Sr4Mg5La in P4/mmm, (110) surface, 8.6 Å film; DFT-r2SCAN; density of states within about 0.2 eV of the Fermi level 1.055 states/eV per atom
cubic zirconium in No. 225; r²SCAN-L; volume 23.4 Å³/atom; vs lab value: Zr (Im-3m): volume = 23.72 Å³/atom (diffraction)